Q: What does r²SCAN give for tetragonal IrNi5Pt4 in P4/mmm, No. 123?
A: The density of states within about 0.4 eV of the Fermi level is 1.143 states/eV per atom, the spin polarisation near the Fermi level is -33.74 % and the largest spin moment on one atom is 0.909 μB.

Task: estimate the PET-OMat-S (machine-learned potential) result for monoclinic In3Se4 (110) in C2/m, No. 12 (7.6 Å thin film).
Answer: surface energy 0.15 J/m2

Task: estimate the HSE06+D3(BJ) result for tungstenite (S2W) in P63/mmc, No. 194.
Answer: theoretical widest gap near the Fermi level 1.316 eV and theoretical gap between filled and empty levels 1.316 eV
When it is measured, the band gap is 1.35 eV (2H).

Task: estimate the PET-MAD-S 1.6 (machine-learned potential) result for Y2InN in Cmcm.
Answer: bulk modulus 85 GPa